First-principles data

crystal; symmetry; functional; volume [Å³ per atom]; observed
tetragonal TiBe₁₂; -; PBE+D3; 8.1; -
half-Heusler ErPdBi; -; PBEsol; 23.8; -
cotunnite-type CaH2; Pnma; vdW-DF2; 12.2; volume 12.23 Å³/atom (293 K, diffraction)
kesterite Cu₂ZnGeS₄; -; PBE; 19.1; -
seligmannite (PbCuAsS₃); -; BLYP; 26.9; volume 22.44 Å³/atom (diffraction)
Li₂GeO₃; Cmc2₁, no. 36; PBE+D3; 10.6; volume 10.66 Å³/atom (diffraction)
rock-salt RbH; Fm-3m; BEEF-vdW; 28.8; volume 27.35 Å³/atom (298 K, diffraction)
UB₂; P6/mmm, no. 191; revPBE; 11.2; volume 11.28 Å³/atom (diffraction)
BaHgSe₂; Pmc2₁, no. 26; r²SCAN+rVV10; 31.0; volume 30.76 Å³/atom (153 K, diffraction)
PtAs2; Pa-3; revPBE; 18.8; volume 17.71 Å³/atom (diffraction)
C15 ScAl₂; Fd3̄m, no. 227; r²SCAN0; 17.9; -
cotunnite-type SrH₂; -; optB88-vdW; 14.7; volume 14.93 Å³/atom (293 K, diffraction)
GdAs; Fm3̄m, no. 225; vdW-DF-cx; 24.7; volume 25.08 Å³/atom (diffraction)
CsCl-type TmAu; Pm3̄m, no. 221; optB88-vdW; 22.1; volume 21.80 Å³/atom (diffraction)
hexagonal close-packed Tm; -; PBE; 30.4; volume 30.27 Å³/atom (diffraction)
α-MnMoO4; C2/m; BLYP; 14.9; volume 14.23 Å³/atom (diffraction)
CaSnSiO₅; C2/c, no. 15; rev-vdW-DF2; 12.4; volume 12.17 Å³/atom (diffraction)
orthorhombic BaCO₃; Pnma, no. 62; PBEsol; 14.9; volume 15.22 Å³/atom (diffraction)
cubic perovskite CsSnCl₃; -; PBE+D3; 34.4; volume 33.35 Å³/atom (diffraction)
Nd3Te4; I-43d; PBE0; 30.8; volume 29.95 Å³/atom (diffraction)
Ba2YbTaO6; Fm-3m; PBE; 15.2; volume 14.77 Å³/atom (diffraction)
Pb3(B3O7)(NO3); Pnma; r²SCANh; 13.5; volume 13.46 Å³/atom (293 K, diffraction)
forsterite (Mg₂SiO₄); -; PBE+D3; 10.4; volume 10.37 Å³/atom (295 K, diffraction)
BaV₂O₅(SeO₃); Pnma, no. 62; HSE06; 14.5; volume 14.02 Å³/atom (296 K, diffraction)